Computed values

| Compound | Space group | System | measured | Theory | Remark | Ionisation energy [eV] |
|---|---|---|---|---|---|---|
| (11-20)-oriented CdHg<sub>4</sub>S<sub>5</sub> surface | R3m | 4.1 Å film | - | PBEsol | - | 5.58 |
| Bi<sub>2</sub>S<sub>2</sub>Se | - | two-dimensional (2D) nanosheet | - | PBE | doubtful | 6.05 |
| ZrSSe | R3m | two-dimensional (2D) nanosheet, 2 layers | - | LDA | doubtful | 6.51 |
| GeSiO4 | C2221 | (110) surface, 10.0 Å film | - | PBE | - | 8.05 |
| zinc-blende SiGe | F-43m | (110) surface, 21.8 Å film, hydrogen-capped | - | PBE0@PBE | - | 5.14 |
| (010)-oriented BaPI surface | Cc | 7.6 Å film | - | PBE | doubtful: the cells may differ in a second way, such as a distortion that only some of them made, so their differences needn't come from the stated change | 4.35 |
| (001)-oriented V<sub>4</sub>GaS<sub>8</sub> surface | F-43m | 4.8 Å film | - | r²SCAN | doubtful | 5.35 |
| (10-10)-oriented InScS<sub>3</sub> surface | P6<sub>3</sub>/mmc | 7.2 Å film | - | PBE | - | 6.11 |
| Cd2SSe | P3m1 | (11-20) surface, 8.4 Å film | - | PBEsol | - | 5.97 |
| WMoS<sub>4</sub> | C2/m | two-dimensional (2D) nanosheet, 1 layer | - | PBE | - | 5.72 |
| (100)-oriented Zn<sub>5</sub>S<sub>3</sub>SeTe surface | Imm2 | 6.0 Å film | - | PBE | - | 5.14 |
| (110)-oriented InSb-I surface | - | 6.9 Å film | ionisation energy 4.77 eV (single crystal, (110) face, photoelectric threshold) | HSE06 | - | 4.97 |
| (0001)-oriented A7 Sb surface | - | 3.7 Å film | - | PBEsol | - | 5.13 |
| HgS | - | slab cut parallel to the (110) plane, about 12 Å thick, with Se for the outermost S | - | LDA | - | 5.48 |
| ZnTiO<sub>2</sub>Cl<sub>2</sub> | - | two-dimensional (2D) nanosheet | - | PBEsol | doubtful | 7.50 |
| Sb<sub>2</sub>Se<sub>3</sub> | Pnma | two-dimensional (2D) nanosheet, 2 layers | Sb2Se3 (orthorhombic, Pbnm setting, Pnma): ionisation energy 5.13 eV ((100) face, XPS valence band edge and secondary electron cut-off) | PBE+D3 | - | 4.94 |
| (110)-oriented SiO<sub>2</sub> surface | I-4 | 6.3 Å film | SiO2 (amorphous): ionisation energy 9.4 eV | PBE+D3 | - | 8.14 |
| (0001)-oriented A-type La<sub>2</sub>O<sub>3</sub> surface | - | 6.2 Å film | - | LDA | - | 5.97 |
| (11-20)-oriented PTaC<sub>2</sub> surface | R3m | 6.1 Å film | - | PBE | - | 3.91 |
| (110)-oriented rock-salt BaTe surface | Fm-3m | 4.9 Å film | BaTe (cubic, Fm-3m): ionisation energy 4.8 eV (298 K, photoelectric threshold) | HSEsol | - | 4.95 |
| (11-20)-oriented SnGe<sub>2</sub>SeTe<sub>2</sub> surface | P3m1 | 6.2 Å film | - | HSE06 | - | 4.75 |
| As<sub>2</sub>Se<sub>3</sub> | - | two-dimensional (2D) nanosheet | - | PBEsol | - | 5.21 |
| Al<sub>5</sub>GaSe<sub>3</sub>S<sub>3</sub> | - | two-dimensional (2D) nanosheet | - | RPBE | doubtful | 5.75 |
| (100)-oriented GeSe<sub>2</sub> surface | Fdd2 | 6.9 Å film | - | revTPSS | - | 5.42 |
| Cs2NiO2 | I4/mmm | (110) surface, 12.3 Å film | - | PBE | - | 3.47 |
| MgCd<sub>2</sub>Cl<sub>6</sub> | P-31m | two-dimensional (2D) nanosheet, 2 layers | - | PBE+D3(BJ) | - | 7.94 |
| (11-20)-oriented ScAlN<sub>2</sub> surface | R-3m | 9.1 Å film | - | rSCAN | - | 3.96 |
| (110)-oriented Na<sub>2</sub>HgO<sub>2</sub> surface | I4/mmm | 9.8 Å film | - | HSE06@PBE | - | 6.15 |
| (100)-oriented Sr<sub>2</sub>TiSnO<sub>6</sub> surface | I4/m | 5.6 Å film | - | PBEsol | - | 5.49 |
| (10-11)-oriented GaAlO<sub>3</sub> surface | R-3 | 8.1 Å film | - | PBE | - | 7.21 |
| Mo<sub>4</sub>Se<sub>5</sub>S<sub>3</sub> | Cm | two-dimensional (2D) nanosheet, 1 layer | - | PBE+D3(BJ) | doubtful | 5.39 |
| SiP | - | two-dimensional (2D) nanosheet | - | PBEsol | - | 5.78 |